DFT results

[rVV10] ZrPtSe2Te2 (P3m1), +1.5% strain applied along the [11-20] axis: min. optical phonon freq. at Γ (imag. as negative) = 27.34 1/cm
[Stillinger-Weber (force field)] ordered Cd0.5Hg0.5S0.5Te0.5 (Pmm2), ε_biax = +1.6% in the (001) plane: min. optical phonon freq. at Γ (imag. as negative) = 43.83 1/cm
[HSE06] VRuF6 (R-3) (remark: doubtful): calculated band gap E_g = 1.98 eV
[MS2] hexagonal delafossite YCuO2 (remark: doubtful: it includes the strain energy of another functional's geometry): enthalpy of formation = -2.40 eV per atom
[r²SCAN] B2 iron monosilicide, 3 GPa: lattice parameter a = 2.719 Å, theoretical density = 6.937 g/cc, mean nearest-neighbor separation = 2.354 Å, shortest Fe nearest-neighbour distance = 2.354 Å, d_max from Fe to its first coordination shell = 2.354 Å, volume change = -1.090 %; vs experimental value: FeSi (Pm-3m): a = 2.77 Å (film, X-ray diffraction); FeSi (ε (cubic), P213) at ambient pressure: density = 6.2 g/cm³ (300 K)
[PBEsol] ordered In0.4Al0.6Sb (Imm2): mean atomic volume = 31.2 Å3/atom
[rVV10] 3R-tantalum diselenide (remark: without LO-TO splitting): ω_max(Γ) = 237 1/cm
[PET-MAD-S 1.6 (machine-learned potential)] Y3Lu3Ru4In2 (I4/mmm): transverse elastic wave velocity in the polycrystal = 2.214 km s⁻¹, θ_D from elastic constants = 266.3 K
[PBEsol] Ta2Mo (P4/nmm): mean atomic volume = 16.8 Å3/atom
[r²SCAN] TiCr2Mn (F-43m): mean atomic volume = 12.0 Å3/atom
[r²SCAN] La2NiZn (Amm2): near-Fermi-level density of states (DOS, window half-width ≈ 0.2 eV) = 0.893 states/eV per atom, mean Fermi velocity ⟨v_F⟩ = 2.477 10⁵ m/s
[LDA] Y2CuAgSe4 (Cm): ΔE_mix vs. C2/m YCuSe2 and C2/m YAgSe2 = 19.05 meV atom⁻¹, hole effective mass (harmonic mean over directions) = 0.362 m_e